C$_{8}$H$_{8}$Fe$_{2}$N$_{8}$O$_{4}$S$_{2}$ (P$\bar{1}$)
functional: HSE06+D3(BJ)
remark: doubtful: a label or description may not fit the structure that was computed
theoretical E$_{g}$^dir: 2.700 eV

GaAsAl$_{4}$N$_{2}$P$_{4}$ (Cm)
functional: PBEsol
formation enthalpy: -0.5 eV/atom

Pt5Co2Sn (I4/mmm)
functional: r2SCAN
mass density: 16.89 g/cm3
mean NN distance: 2.660 Å
lattice constant a: 3.925 Å
unit-cell edge length c: 15.47 Å
mean Pt-site bond distance (CN = 12): 2.780 Å

Pb$_{5}$Mg$_{2}$Se$_{2}$Te$_{5}$ (R3m)
functional: PBEsol
volume: 30 Å^3/atom

TiWO5 (C2/c)
functional: PBEsol
volume: 15 Å^3/atom

Bi$_{3}$S$_{3}$O$_{2}$ (I4/mmm), at 2 GPa
functional: HSE06+D3
theoretical E$_{g}$^dir: 0.671 eV

indium germanate (In$_{2}$Ge$_{2}$O$_{7}$) (C2/m), at 9 GPa
functional: mTASK
hole effective mass (harmonic mean over directions): 1.776 mₑ

In$_{3}$Al$_{2}$N$_{4}$As (Imm2)
functional: r2SCAN
distance from indium to the furthest atom in its first coordination sphere: 2.205 Å

CaMg$_{2}$La (Fm$\bar{3}$m)
functional: PBEsol
lattice constant a: 7.835 Å
mass density: 3.143 g/cm3
mean NN distance: 3.393 Å

Ni$_{2}$Cu$_{4}$Al$_{9}$ (P$\bar{3}$m1), at 20 GPa
functional: r2SCAN
(V − V$_{0}$)/V$_{0}$: -11.41 %

CdZn3S3Se (Cm)
functional: PBEsol
hole effective mass (harmonic mean over directions): 0.370 mₑ
G$_{H}$: 26.42 GPa
VRH Young's modulus: 70.30 GPa
Poisson's ratio ν$_{H}$ in the Hill approximation: 0.331
polycrystalline longitudinal sound velocity: 4.712 km s⁻¹

SnGe$_{6}$Se$_{3}$Te$_{4}$ (R3m)
functional: rev-vdW-DF2
formation enthalpy: -0.2 eV/atom

Ti4Mo3 (Cm), +2% biaxial strain in the (010) plane, other dimensions held
functional: r2SCAN
mean NN distance: 2.675 Å
shortest center-to-vertex distance in the Mo coordination polyhedron: 2.598 Å
distance from molybdenum to the furthest atom in its first coordination sphere: 3.444 Å

C$_{3}$H$_{5}$AuClN (P2$_{1}$/m)
functional: rVV10
volume: 12 Å^3/atom

TaPd$_{7}$ (C2/m)
functional: r2SCAN-L
R at 589 nm: 64.80 %
refractive index n (λ = 589 nm): 3.494
extinction coefficient at 589 nm: 4.417
refractive index n (λ = 193 nm): 0.924
extinction coefficient at 193 nm: 1.847

Bi$_{2}$OS$_{2}$ (P4/nmm), -2.25% biaxial strain in the (001) plane, other dimensions held
functional: DD-PBE0
theoretical E$_{g}$^dir: 1.170 eV
experimental value: unstrained Bi2OS2 (tetragonal layered, CeOBiS2 type, P4/nmm): band gap 0.99 eV (powder, diffuse reflectance)